Simulation summary

Fe3Al2Si3 in P-1, No. 2 by B3PW91 => calculated widest gap near the Fermi level 1.323 eV, calculated gap between filled and empty levels 1.323 eV [experimental value: band gap = 0.18 eV (polycrystal, Arrhenius plot of resistivity)]
Zn2Ge2PAs3 in C2, No. 5, Bi-on-Ge substitution, 1 in 8 by HSE06 => calculated widest gap near the Fermi level 0.293 eV, calculated gap between filled and empty levels 0.000 eV
Mg2Zn3S4Se in Imm2, No. 44 by r2SCAN => calculated widest gap near the Fermi level 2.836 eV, calculated gap between filled and empty levels 2.836 eV
trizinc divanadate in Cmce, No. 64, Br-on-O substitution (4-fold site), 1 in 16 by HSE06 (remark: doubtful) => calculated widest gap near the Fermi level 2.588 eV [experimental value: undoped Zn3V2O8 (Cmce): band gap = 2.96 eV (powder, UV-vis absorption edge with integrating sphere)]
CsZn4P2As in P4/mmm, No. 123 by HSE06 => calculated widest gap near the Fermi level 0.889 eV, calculated gap between filled and empty levels 0.889 eV
In4Ga3BP8 in P2, No. 3 by TM => calculated widest gap near the Fermi level 0.925 eV, calculated gap between filled and empty levels 0.925 eV
alpha-As2Te3 in C2/m by HSE06 => calculated widest gap near the Fermi level 0.830 eV, calculated gap between filled and empty levels 0.830 eV [experimental value: band gap = 1.0 eV (monoclinic, 0 K)]
RbSbS2 in P-1, No. 2 by DD-r2SCANH => calculated widest gap near the Fermi level 3.163 eV, calculated gap between filled and empty levels 3.163 eV
orthorhombic perovskite lanthanum gallium oxide, As-on-Ga substitution, 1 in 8 by HSE06 => calculated widest gap near the Fermi level 4.024 eV, calculated gap between filled and empty levels 4.024 eV [experimental value: undoped LaGaO3 (orthorhombic perovskite, Pnma): band gap = 4.4 eV]
KFeFCl2 in P4/mmm, Br substituting for F, 1 in 6 by HSE06 (remark: doubtful) => calculated widest gap near the Fermi level 3.744 eV
hexagonal perovskite Ba5Nb4O15 by HSE06 => calculated widest gap near the Fermi level 4.261 eV, calculated gap between filled and empty levels 4.261 eV [experimental value: band gap = 3.78 eV (powder, diffuse reflectance)]
indium mononitride by HSE06 => calculated widest gap near the Fermi level 0.722 eV, calculated gap between filled and empty levels 0.722 eV [experimental value: band gap = 0.69 eV]